Calculated properties

ordered AlAs$_{0.5}$P$_{0.5}$ in No. 156, superlattice, 4/4 stacking
functional: GGA-PBE
volume: 22.1 Å³ per atom

Co$_{2}$NiPdGeSi$_{3}$ in No. 6, superlattice, 1/1 stacking
functional: GGA-PBEsol
volume: 12.6 Å³ per atom

ZrAlFe$_{4}$ in No. 216, superlattice, 1/1 stacking
functional: EAM (force field)
volume: 13.5 Å³ per atom

In$_{2}$AlBN$_{4}$ in No. 156, superlattice, 2/2 stacking
functional: GGA-PBE
volume: 12.1 Å³ per atom

FeCoPdNi in No. 160
functional: PET-OMat-S (machine-learned potential)
volume: 12.4 Å³ per atom

Cd$_{3}$ZnS$_{2}$Se$_{2}$ in No. 6
functional: GGA-PBE
volume: 26.3 Å³ per atom

CrFeC$_{2}$ in No. 187
functional: GGA-PBE
volume: 9.6 Å³ per atom

HgTe in P3221
functional: GGA-PBE
volume: 33.7 Å³ per atom
lab value: HgTe (F-43m): volume = 33.50 Å³/atom (diffraction)

CdHgAs4 in P2221, 2 + 2 superlattice
functional: GGA-PBEsol
volume: 25.0 Å³ per atom

Ta$_{2}$MoWN$_{4}$ in No. 187, superlattice, 1/1 stacking
functional: GGA-PBEsol
volume: 10.3 Å³ per atom

ThGeTe in No. 139
functional: r2SCAN meta-GGA
volume: 27.5 Å³ per atom

KLiTe in P4/nmm
functional: GGA-PBEsol
volume: 29.1 Å³ per atom
lab value: volume = 30.12 Å³/atom (diffraction)

cubic LaScO$_{3}$
functional: r2SCAN meta-GGA
volume: 13.3 Å³ per atom
lab value: LaScO3 (Pnma): volume = 13.31 Å³/atom (diffraction)

ZrWN$_{2}$ in No. 164
functional: SevenNet-0 (machine-learned potential)
volume: 11.0 Å³ per atom

HfTiCO in No. 160
functional: r2SCAN meta-GGA
volume: 11.2 Å³ per atom

KLaSb in No. 44
functional: GGA-PBE
volume: 37.0 Å³ per atom